Cl6 K1 Mg1 Ti1 [C2/c, no. 15] by HSE06 -> largest unsigned sphere-projected magnetic moment among titanium sites 0.83 μ_B
Lu1 O3 Ti1 [Cc, no. 9] by HSE06 -> largest unsigned sphere-projected magnetic moment among titanium sites 0.64 μ_B
Br4 Na1 Zr1 [P2/m, no. 10] by HSE06 -> largest unsigned sphere-projected magnetic moment among zirconium sites 0.49 μ_B
Al1 Co1 O8 W2 [P-1, no. 2] by HSE06 -> largest unsigned sphere-projected magnetic moment among cobalt sites 2.54 μ_B, largest unsigned sphere-projected magnetic moment among tungsten sites 0.36 μ_B
As2 Fe1 K1 O7 [P-1, no. 2] by HSE06 -> largest unsigned sphere-projected magnetic moment among iron sites 4.11 μ_B
C₆H₁₆Cu₂F₄N₂O₆P₂ [P2₁/c, no. 14] by HSE06 -> largest unsigned sphere-projected magnetic moment among copper sites 0.79 μ_B
Al1 O5 Sr2 V1 [Ima2, no. 46] by HSE06 -> largest unsigned sphere-projected magnetic moment among vanadium sites 1.51 μ_B
Ba1 Mn1 O8 V2 [C2/m, no. 12] by HSE06 -> largest unsigned sphere-projected magnetic moment among manganese sites 2.57 μ_B
Ba2 Cu3 O6 [P2/m, no. 10] by HSE06 -> largest unsigned sphere-projected magnetic moment among copper sites 0.70 μ_B
F7 Rb3 U1 [Cm, no. 8] by HSE06 -> largest unsigned sphere-projected magnetic moment among uranium sites 1.68 μ_B
Ag1 Ca1 F6 Fe1 [P4₂nm, no. 102] by HSE06 -> largest unsigned sphere-projected magnetic moment among iron sites 4.13 μ_B
Cs3 F9 Hg1 K2 [P-3m1, no. 164] by HSE06 -> largest unsigned sphere-projected magnetic moment among mercury sites 0.59 μ_B, largest unsigned sphere-projected magnetic moment among fluorine sites 0.24 μ_B
Ba1 F7 Mg1 V1 [P2₁/c, no. 14] by HSE06 -> largest unsigned sphere-projected magnetic moment among vanadium sites 1.51 μ_B
Cu3 Ho1 O8 Pb2 Sr2 [P4/mmm, no. 123] by HSE06 (remark: 4f moments left out) -> largest unsigned sphere-projected magnetic moment among copper sites 0.67 μ_B
KNaMnSi4O10 [P-1] by HSE06 -> largest unsigned sphere-projected magnetic moment among manganese sites 4.17 μ_B
Fe1 O4 V1 [Cmcm, no. 63] by HSE06 -> largest unsigned sphere-projected magnetic moment among iron sites 4.04 μ_B; vs observed: Fe1 O4 V1 (P-1): ordered moment = 4.51 μB (for Fe, the largest of three sites, along the ellipse's major axis, at 2 K, by neutron diffraction)